BaCa2Sb2 (space group Pnma)
functional: r2SCAN meta-GGA
crystal density: 4.22 g/cm^3
energy relative to competing phases: 103 meV atom⁻¹
cohesive energy: 3.45 eV/atom

potassium tetrachloroborate (space group I-42m)
functional: evGW0
computed band gap: 9.54 eV

Hg$_2$GeO$_4$ (space group Ccce)
functional: r2SCAN+rVV10
magnetic moment per atom: 0.00 μB/atom

Rb$_3$MoO$_5$H (space group Cc)
functional: r2SCAN meta-GGA
magnetic moment per atom: 0.00 μB/atom

LaNaTe$_2$ (space group R-3m)
functional: HSE06 hybrid DFT
computed band gap: 2.08 eV

Os$_3$Pt on Os(0001) at 150 °C and 100 Pa
functional: RPBE
remark: counted from water less hydrogen
ΔE_O: -0.20 eV

β-KSiH3 (space group Pnma)
functional: r2SCAN meta-GGA
V/N: 15.8 Å3/atom
measured: volume 16.26 Å³/atom (diffraction)

(0001) zinc selenide surface (space group P-3m1)
functional: r2SCAN+rVV10
γ$_{surf}$: 0.14 J m⁻²
measured: ZnSe (F-43m): surface energy 0.6 J/m² ((110) face, fracture energy, fracture experiments)